DFT results

At the r2SCAN+rVV10 level, P₂S₆Sn (#146) shows a cell volume per atom of 22.6 Å^3/atom.

According to r2SCANh, KCu2NbSe4 (Ama2) has a cell volume per atom of 26.3 Å^3/atom. In the lab, it shows a volume of 25.42 Å³/atom (diffraction).

At the r2SCAN meta-GGA level, Hf₅K₄O₁₂ (#164) shows a cell volume per atom of 14.3 Å^3/atom.

At the r2SCAN meta-GGA level, NaMg4As3 (P4/mmm) shows a cell volume per atom of 24.4 Å^3/atom.

According to r2SCAN meta-GGA, Ni₂O₅Zn (#12) has a cell volume per atom of 10.6 Å^3/atom.

According to HSE06 hybrid DFT, tin sesquioxide (Sn₂O₃) (#148) has a cell volume per atom of 18.8 Å^3/atom.

According to r2SCAN meta-GGA, PrMn2Si2B (P4/mmm) has a cell volume per atom of 15.3 Å^3/atom.

At the r2SCAN meta-GGA level, Co3InC (Pm-3m) shows a cell volume per atom of 11.2 Å^3/atom.

According to r2SCAN+rVV10, Ag₂O₂Pd (#71) has a cell volume per atom of 13.4 Å^3/atom. When it is measured, the volume is 13.56 Å³/atom (diffraction).

According to r2SCAN+rVV10, antiperovskite Ca3SnO (Pm-3m) has a cell volume per atom of 22.1 Å^3/atom. Experiment gives it a volume of 22.59 Å³/atom (diffraction).

According to r2SCAN+U+rVV10, O₆ScV₂ (#8) has a cell volume per atom of 12.8 Å^3/atom.

According to r2SCAN+rVV10, BeAl2SiN4 (I-42m) has a cell volume per atom of 9.4 Å^3/atom.

At the r2SCAN meta-GGA level, AlAsCdSe (#31) shows a cell volume per atom of 25.4 Å^3/atom.

At the r2SCAN meta-GGA level, Ti2AsTe2 (R-3m) shows a cell volume per atom of 23.9 Å^3/atom.

According to r2SCAN meta-GGA, IrY₂ (#62) has a cell volume per atom of 24.5 Å^3/atom.

At the r2SCAN meta-GGA level, AlCd₂CuSe₄ (#121) shows a cell volume per atom of 25.0 Å^3/atom.

At the r2SCAN+U level, Cr₃FeMn₂O₈ (#166) shows a cell volume per atom of 10.8 Å^3/atom.

According to r2SCAN meta-GGA, HfNi₂Si (#225) has a cell volume per atom of 13.1 Å^3/atom.

At the r2SCAN meta-GGA level, ordered Mg₀.₅Zn₀.₅S (#33) shows a cell volume per atom of 21.1 Å^3/atom.

According to r2SCAN meta-GGA, CaO₄Ru (#2) has a cell volume per atom of 12.8 Å^3/atom.

At the r2SCAN meta-GGA level, Nb5Ga3 (I4/mcm) shows a cell volume per atom of 16.8 Å^3/atom. Measurements on Nb5Ga3 (I4/mcm) find a volume of 16.78 Å³/atom (diffraction).

At the r2SCAN meta-GGA level, Fe₂V₄Zr₃ (#2) shows a cell volume per atom of 16.0 Å^3/atom.

According to r2SCAN meta-GGA, As₂MnMo (#11) has a cell volume per atom of 16.6 Å^3/atom.

At the r2SCAN meta-GGA level, Fe₅Ni₃ (#123) shows a cell volume per atom of 11.4 Å^3/atom.